CoNiAl2 in #4, (100) surface plane, film 4.6 angstroms in thickness | GGA-PBE | workfunction 4.61 eV
YFePt4 in #187 | SevenNet-0 (machine-learned potential) | volume 17.8 Å³/atom
CuAlCr4S8 in #119 | GGA-PBE | largest local magnetic moment (spin contribution) 2.899 Bohr magnetons [measured: CuAlCr4S8 (orthorhombic distorted breathing pyrochlore, Imm2): ordered moment 2.2 μB (for Cr, 2 K, powder neutron diffraction)]
CuZr2 in #139, (110) surface plane, film 11.3 angstroms in thickness | MS2 | workfunction 3.92 eV